DFT results

hexagonal ScGaGe (space group P6$_3$/mmc)
functional: DFT-r2SCAN
D(E) averaged from about 0.2 eV below to about 0.2 eV above E$_F$: 0.489 states/eV per atom

monoclinic CoPt$_2$NiSi$_4$ (space group Pm), under biaxial strain of -3% in the (010) plane, other dimensions fixed
functional: DFT-PBEsol
remark: doubtful: the average over energy may be far from the value at the Fermi level itself, and can even change the other way
D(E) averaged from about 0.2 eV below to about 0.2 eV above E$_F$: 0.261 states/eV per atom

orthorhombic PtNiSi$_2$ (space group Pmn2$_1$), uniaxial [010] strain of +1.5%, laterally clamped
functional: DFT-PBEsol
D(E) averaged from about 0.2 eV below to about 0.2 eV above E$_F$: 0.276 states/eV per atom
ΔE vs. the undeformed cell: 2.726 meV atom⁻¹
uniaxial stress σ (positive in tension): 4.264 GPa

cubic TaCo$_2$ (space group Fd$\bar{3}$m), -1% (111) biaxial strain
functional: DFT (LDA)
D(E) averaged from about 0.2 eV below to about 0.2 eV above E$_F$: 1.456 states/eV per atom
spin polarisation in the vicinity of the Fermi level: -8.84 %
largest single-site spin moment (m$_{max}$): 0.201 μ_B

hexagonal Co$_2$AgTi (space group P$\bar{6}$m2)
functional: SCAN
D(E) averaged from about 0.2 eV below to about 0.2 eV above E$_F$: 0.742 states/eV per atom
mean carrier speed at the Fermi energy: 3.135 10⁵ m/s
spin polarisation in the vicinity of the Fermi level: -20.91 %
largest single-site spin moment (m$_{max}$): 1.639 μ_B

rhombohedral CdPbO$_3$ (space group R32)
functional: WC
remark: doubtful
D(E) averaged from about 0.2 eV below to about 0.2 eV above E$_F$: 0.063 states/eV per atom

trigonal TiTaC (space group P3m1)
functional: DFT-PBEsol
D(E) averaged from about 0.2 eV below to about 0.2 eV above E$_F$: 1.002 states/eV per atom
mean carrier speed at the Fermi energy: 2.596 10⁵ m/s

Au (space group Fm-3m)
functional: DFT-r2SCAN
D(E) averaged from about 0.2 eV below to about 0.2 eV above E$_F$: 0.271 states/eV per atom
mean carrier speed at the Fermi energy: 14.26 10⁵ m/s
Hill shear modulus: 20.81 GPa
VRH Young's modulus: 59.74 GPa
stiffness matrix element C11: 170.9 GPa
stiffness matrix element C12: 146.6 GPa
measured: shear modulus = 28 GPa (fcc, polycrystal), Young's modulus = 78 GPa (isotropic), C11 = 186 GPa (fcc, single crystal, 298 K), C12 = 157 GPa (single crystal, 298 K, adiabatic)

tetragonal barium iron molybdenum oxide (space group P4/mmm)
functional: DFT-PBE
D(E) averaged from about 0.2 eV below to about 0.2 eV above E$_F$: 0.278 states/eV per atom
spin polarisation in the vicinity of the Fermi level: -34.34 %
largest single-site spin moment (m$_{max}$): 3.355 μ_B
measured: Ba2FeMoO6 (Fm-3m): ordered moment = 4.1 μB (for Fe, 10 K, neutron powder diffraction)

SnReSe2Te2 (space group Pm)
functional: r²SCAN+rVV10
remark: doubtful: the average over energy may be far from the value at the Fermi level itself, and can even change the other way
D(E) averaged from about 0.2 eV below to about 0.2 eV above E$_F$: 0.435 states/eV per atom

tetragonal MnNi$_3$Al$_2$ (space group P4/mmm), uniaxial [100] strain of -2.25%, laterally clamped
functional: DFT-r2SCAN
D(E) averaged from about 0.2 eV below to about 0.2 eV above E$_F$: 0.468 states/eV per atom
spin polarisation in the vicinity of the Fermi level: -24.93 %
largest single-site spin moment (m$_{max}$): 3.718 μ_B

tetragonal SrNi$_2$As$_2$ (space group P4/nmm)
functional: optB88-vdW
D(E) averaged from about 0.2 eV below to about 0.2 eV above E$_F$: 0.686 states/eV per atom

HfSi4CGe4 (space group R3m)
functional: AM05
D(E) averaged from about 0.2 eV below to about 0.2 eV above E$_F$: 0.510 states/eV per atom

ReWS4 (space group Pm), +3% uniaxial strain along [100]
functional: DFT (LDA)
D(E) averaged from about 0.2 eV below to about 0.2 eV above E$_F$: 0.447 states/eV per atom

hexagonal AlB$_3$Sb$_4$ (space group P$\bar{6}$m2)
functional: DFT (LDA)
D(E) averaged from about 0.2 eV below to about 0.2 eV above E$_F$: 0.291 states/eV per atom

hexagonal Ni$_4$AlAs$_3$ (space group P$\bar{6}$m2)
functional: DFT-PBEsol
D(E) averaged from about 0.2 eV below to about 0.2 eV above E$_F$: 0.547 states/eV per atom